Compound & Symmetry & System & Method & Result & lab value \\
\hline
SrRhBi2 & P4/nmm, no. 129 & (101) surface plane & r2SCAN+rVV10 & E_vac − E_F 4.05 eV & - \\
PaRu2Al & P4/mmm, no. 123 & temperature: 1600 & PET-MAD, by classical dynamics & mean α_L (300–1600 K) from uMLIP molecular dynamics 10.5 ppm/K & - \\
CsCl-type TiRu & - & - & r2SCAN & net magnetic moment μ 0.00 μB per atom & - \\
L12 ScAl3 & Pm-3m & (110) surface & r2SCAN & E_vac − E_F 4.00 eV & - \\
InSn4Bi & C2/m, no. 12 & (112) surface plane & RPBE & surface energy σ 0.16 J m-2 & - \\
K2WO4 (potassium tungstate) & C2/m, no. 12 & - & r2SCAN & volume per atom 18.3 Å3/atom & volume = 18.36 Å³/atom (diffraction) \\
Mg2Cu3Zn & R-3m, no. 166 & - & r2SCAN & compression modulus 98 GPa & - \\
double perovskite Ca2AlNbO6 & - & - & r2SCAN & compression modulus 189 GPa & - \\